DFT results

## orthorhombic MgHgCdS3 [Imm2]
r2SCAN+D3(BJ)-ATM results
computed band gap: 1.47 eV

## tetragonal LiSc2AuO2Te2 [P-4m2]
DFT-LDA results
density of states within about 0.2 eV of the Fermi level: 0.115 states/eV per atom

## rhombohedral SrVF6 [R-3m]
r2SCANh results
computed band gap: 2.26 eV

## Ag2Au3Zn [P4/mmm]
HSE06 hybrid DFT results
computed band gap: 0.00 eV

## rhombohedral SnTe
DFT (PBEsol) results
remark: doubtful: the cell may not be fully relaxed
mean distance to the nearest neighbour: 3.119 Å
shortest distance from Sn to another atom: 3.119 Å

## tetragonal HfZn2Sb [I-4m2]
DFT (PBEsol) results
elastic constant C13: 61.81 GPa
elastic constant C33: 199.9 GPa
elastic constant C44: 70.57 GPa
Drude plasma energy (mean over directions): 4.508 eV
Drude plasma energy (in the basal plane): 4.864 eV
Drude plasma energy (along c): 3.697 eV

## orthorhombic Fe2BiSbO8 [Immm], +2.4% uniaxial strain along [100]
HSE06 hybrid DFT results
lowest optical phonon at the zone centre (negative if imaginary): 80.63 cm⁻¹

## trigonal MgAs2O6 [P-31m], -0.8% uniaxial strain along [11-20]
TPSS results
energy relative to the unstrained cell: 0.666 meV/atom
uniaxial stress, positive in tension: -2.297 GPa

## K2SnPbF6 [Pm]
DFT (PBEsol) results
mean electronic relative permittivity: 2.617
long-wavelength refractive index (mean over directions): 1.618

## orthorhombic Cs2KMoBr3F3 [Fmm2]
HSE06 hybrid DFT results
remark: doubtful: two programs disagree under PBEsol
largest spin moment on one atom: 1.916 μB

## tetragonal IrO2 [P42/mnm]
HISS+SOC results
density of states within about 0.2 eV of the Fermi level: 0.168 states/eV per atom

## Ru2Pt3Ag [P4/mmm], on the lattice of Ru2Ni3Ag
r2SCAN meta-GGA results
lowest optical phonon at the zone centre (negative if imaginary): 98.06 cm⁻¹

## β-BeO
PET-MAD-S 1.6 (machine-learned potential) results
lowest optical phonon at the zone centre (negative if imaginary): 178.0 cm⁻¹

## half-Heusler HfRhBi
HLE16 results
remark: doubtful: the gap is so narrow that the bands may be inverted
hole mass (harmonic mean over directions): 0.190 m_e

## monoclinic Cu2CdGeS2Te2 [C2]
DFT (PBEsol) results
shear modulus (Hill average): 24.72 GPa
Young's modulus (Hill average): 65.80 GPa
Poisson's ratio (Hill average): 0.331
longitudinal speed of sound in a polycrystal: 4.170 km/s
transverse speed of sound in a polycrystal: 2.096 km/s
elastic Debye temperature: 245.0 K

## rhombohedral InAl3P2As2 [R3m], -1% biaxial strain in the (0001) plane
GFN1-xTB (tight binding) results
volume: 22.4 Å³/atom

## tetragonal Zr2TiAg [P42/mmc]
r2SCAN meta-GGA results
density: 7.060 g/cm³
mean distance to the nearest neighbour: 2.762 Å
lattice constant a: 5.424 Å
lattice constant c: 5.407 Å
mean distance from the Ag site to its 12 nearest neighbours: 3.029 Å

## monoclinic In4AlAs3Sb2 [Cm]
DFT (PBEsol) results
volume: 29.4 Å³/atom

## trigonal PtSeTe [P-3m1], -1.5% uniaxial strain along [1-100]
rVV10 results
remark: without LO-TO splitting
highest zone-center phonon frequency: 192 cm-1

## rhombohedral Nb2Mn3Si [R-3m]
r2SCAN meta-GGA results
formation energy: -0.30 eV/atom

## monoclinic Ba2Y2Ag2S2Te3Se [Cm]
DFT (PBEsol) results
mean distance from Se to its 3 nearest neighbours: 2.800 Å
mean distance from Te to its 3 nearest neighbours: 2.959 Å

## Ca2OS [R-3m]
MACE-MPA-0 (machine-learned potential) results
lowest optical phonon at the zone centre (negative if imaginary): 152.7 cm⁻¹

## monoclinic Cd4S3Te [Cm]
DFT-LDA results
remark: without LO-TO splitting
highest zone-center phonon frequency: 286 cm-1

## orthorhombic BeZn3S2Se2 [Cmm2], +0.5% biaxial strain in the (001) plane
DFT (PBEsol) results
energy relative to the unstrained cell: 0.298 meV/atom
mean in-plane stress, positive in tension: 0.492 GPa

## hexagonal Sr2CaI6 [P-62m]
MACE-MPA-0 (machine-learned potential) results
remark: doubtful: the cell and its end members may not have kept one structure
energy of mixing from SrI2 and CaI2 in the P-62m structure: -5.094 meV/atom

## cubic MgYPdRh [F-43m]
DFT (PBEsol) results
bulk modulus: 111 GPa

## orthorhombic Sr2IrRuFe2Ge4 [C222]
PET-OMat-S (machine-learned potential) results
remark: without LO-TO splitting
highest zone-center phonon frequency: 285 cm-1

## VAl2W3 [P4/mmm]
MACE-MPA-0 (machine-learned potential) results
bulk modulus: 224 GPa

## orthorhombic SiO2 [Ibam], at 6 GPa
DD-RSH-CAM results
computed smallest direct gap: 10.31 eV
observed: SiO2 (P42/mnm) at ambient pressure: optical gap = 8.75 eV (single crystal, 290 K, optical absorption threshold)

## monoclinic Sr4SeS5 [Cm]
PET-OMAD-S (machine-learned potential) results
shear modulus (Hill average): 18.48 GPa
Young's modulus (Hill average): 48.56 GPa
Poisson's ratio (Hill average): 0.314
longitudinal speed of sound in a polycrystal: 4.188 km/s
transverse speed of sound in a polycrystal: 2.182 km/s
elastic Debye temperature: 247.9 K

## orthorhombic LaAg4Zn [Cmmm]
DFT-LDA results
formation energy: -0.21 eV/atom

## YAl2 [P6/mmm]
DFT (PBEsol) results
remark: without LO-TO splitting
highest zone-center phonon frequency: 362 cm-1